When Cd$_{2}$Rb$_{2}$SnTe$_{4}$ (No. 12) is calculated with r2SCAN+SOC, the atomic volume is 36.9 A^3/atom.
We ran MACE-MPA-0 (machine-learned potential) on IrPt2 (C2/m) and found that its atomic volume is 15.1 A^3/atom.
When CHf$_{4}$N (No. 65) is calculated with r2SCAN+D3(BJ)-ATM, the atomic volume is 15.7 A^3/atom.
When PbSSeSr (No. 123) is calculated with vdW-DF, the atomic volume is 30.8 A^3/atom.
We ran r2SCAN on B$_{2}$Ti$_{2}$W (No. 127) and found that its atomic volume is 11.5 A^3/atom.
When Ba2Sb2O7 (Imma) is calculated with r2SCAN, the atomic volume is 14.8 A^3/atom.
We ran r2SCAN on Cs$_{3}$FTe (No. 221) and found that its atomic volume is 40.0 A^3/atom.
When LaIrCu (P-6m2) is calculated with r2SCAN, the atomic volume is 21.1 A^3/atom.
When Fr2NbSeI5 (I4mm) is calculated with r2SCAN, the atomic volume is 44.2 A^3/atom.
We ran PBEsol on cubic boron arsenide (No. 216) and found that its atomic volume is 13.7 A^3/atom. When it is measured, the volume is 13.63 Å³/atom (diffraction).
When CoRuY$_{4}$ (No. 97) is calculated with r2SCAN, the atomic volume is 23.9 A^3/atom.
When zinc-blende cadmium sulfide is calculated with AFQMC, the atomic volume is 24.9 A^3/atom. Experimentally, it has a volume of 24.81 Å³/atom (diffraction).
We ran r2SCAN on Mg2InRu3Ir3Sn3 (Imm2) and found that its atomic volume is 15.9 A^3/atom.
We ran r2SCAN on GeSi$_{2}$Sn (No. 8) ([010] axis strained uniaxially by -1.5%) and found that its atomic volume is 24.8 A^3/atom.
We ran r2SCAN on As$_{3}$CsMg$_{4}$ (No. 123) and found that its atomic volume is 27.0 A^3/atom.
We ran vdW-DF3-opt2 on In$_{2}$Ir (No. 140) and found that its atomic volume is 20.0 A^3/atom.
We ran GFN1-xTB (tight binding) on CuPt-ordered InAlP2 (R3m) (at 4 GPa) and found that its atomic volume is 22.6 A^3/atom.
We ran HSE06 on MgSe$_{2}$Te$_{2}$Zn$_{3}$ (No. 156) (at 6 GPa) and found that its atomic volume is 24.5 A^3/atom.
When Ca2InGaN2 (P4mm) (at 3 GPa) is calculated with LDA, the atomic volume is 15.6 A^3/atom.
When ZnZr$_{5}$ (No. 189) is calculated with HSE06, the atomic volume is 22.0 A^3/atom.
When Mo$_{2}$O$_{6}$TiV (No. 146) (under biaxial strain of +3.6% in the (0001) plane) is calculated with PET-OMat-S (machine-learned potential), the atomic volume is 12.1 A^3/atom.
We ran OFR2 on cobalt(II) sulfide (CoS) (No. 216) and found that its atomic volume is 14.8 A^3/atom. In experiments on CoS (P63/mmc), the volume is 12.66 Å³/atom (diffraction).
When Cs$_{2}$F$_{4}$Sr (No. 139) (at 2 GPa) is calculated with r2SCAN, the atomic volume is 22.7 A^3/atom.
When GeLuS (No. 129) is calculated with optB88-vdW, the atomic volume is 20.0 A^3/atom.
When Se$_{2}$SnTe$_{2}$Zr (No. 12) is calculated with r2SCAN+D3(BJ), the atomic volume is 28.4 A^3/atom.
We ran MACE-MPA-0+D3(BJ) (machine-learned potential) on As$_{4}$Cs$_{3}$H$_{4}$Rb (No. 1) (at 2 GPa) and found that its atomic volume is 23.5 A^3/atom.
When BaB2SiS6 (P1) is calculated with r2SCAN, the atomic volume is 19.4 A^3/atom.
We ran TM on zinc-blende cobalt mononitride ([110] axis strained uniaxially by -3%) and found that its atomic volume is 9.4 A^3/atom.
When Cd$_{4}$Po$_{2}$SSe (No. 82) is calculated with optB88-vdW, the atomic volume is 33.7 A^3/atom.
When Bi$_{3}$ScSe$_{4}$Te$_{2}$ (No. 8) is calculated with r2SCAN+D3(BJ), the atomic volume is 30.0 A^3/atom.
When MgSm3Y2 (P4/mmm) is calculated with SevenNet-l3i5 (machine-learned potential), the atomic volume is 31.5 A^3/atom.
When TiPdAs (P-62m) is calculated with MS-PBEl, the atomic volume is 15.6 A^3/atom.